Calculated properties

Task: estimate the r2SCAN result for cubic K2LiTlF6 in No. 225 (remark: without LO-TO splitting).
Answer: highest-frequency Γ mode without LO–TO splitting 502 cm⁻¹

Q: What does r2SCAN give for BaY2Si3O10 in P4/mmm (remark: without LO-TO splitting)?
A: The highest-frequency Γ mode without LO–TO splitting is 1044 cm⁻¹.

Q: What does r2SCAN give for tetragonal LiReO4 in No. 88 (remark: without LO-TO splitting)?
A: The highest-frequency Γ mode without LO–TO splitting is 987 cm⁻¹.

Task: estimate the r2SCAN result for tetragonal Hf3TiO8 in No. 121 (remark: without LO-TO splitting).
Answer: highest-frequency Γ mode without LO–TO splitting 755 cm⁻¹

Q: What does r2SCAN give for orthorhombic RbNa3Mg4F12 in No. 63 (remark: without LO-TO splitting)?
A: The highest-frequency Γ mode without LO–TO splitting is 583 cm⁻¹.

Q: What does r2SCAN give for tetragonal CsNbMoO6 in No. 76 (remark: without LO-TO splitting)?
A: The highest-frequency Γ mode without LO–TO splitting is 925 cm⁻¹.

Q: What does HSE06 give for elpasolite Cs2NaBiF6 (remark: without LO-TO splitting)?
A: The highest-frequency Γ mode without LO–TO splitting is 448 cm⁻¹.

Q: What does r2SCAN+rVV10 give for tetragonal PbAl2Te4 in No. 97 (remark: without LO-TO splitting)?
A: The highest-frequency Γ mode without LO–TO splitting is 348 cm⁻¹.

Q: What does r2SCAN+rVV10 give for monoclinic Hg2As3Cl in No. 15 (remark: without LO-TO splitting)?
A: The highest-frequency Γ mode without LO–TO splitting is 265 cm⁻¹.

Q: What does r2SCAN give for BiCdO2Cl in P21/m (remark: without LO-TO splitting)?
A: The highest-frequency Γ mode without LO–TO splitting is 566 cm⁻¹.

Q: What does r2SCAN give for trigonal NaVMoO6 in No. 143 (remark: without LO-TO splitting)?
A: The highest-frequency Γ mode without LO–TO splitting is 880 cm⁻¹.

Q: What does r2SCAN+rVV10 give for triclinic SbCl2F in No. 2 (remark: without LO-TO splitting)?
A: The highest-frequency Γ mode without LO–TO splitting is 494 cm⁻¹.

Task: estimate the r2SCAN result for tetragonal CaPb2F6 in No. 139 (remark: without LO-TO splitting).
Answer: highest-frequency Γ mode without LO–TO splitting 367 cm⁻¹

Task: estimate the r2SCAN result for trigonal Na2HfF6 in No. 150 (remark: without LO-TO splitting).
Answer: highest-frequency Γ mode without LO–TO splitting 596 cm⁻¹

Task: estimate the r2SCAN+rVV10 result for tetragonal CdIn2Te4 in No. 87 (remark: without LO-TO splitting).
Answer: highest-frequency Γ mode without LO–TO splitting 192 cm⁻¹
As measured, CdIn2Te4 (I-42m) has a highest zone-centre phonon of 169 cm⁻¹ (infrared reflectivity).

Q: What does r2SCAN give for orthorhombic RbLu2O2F3 in No. 65 (remark: without LO-TO splitting)?
A: The highest-frequency Γ mode without LO–TO splitting is 504 cm⁻¹.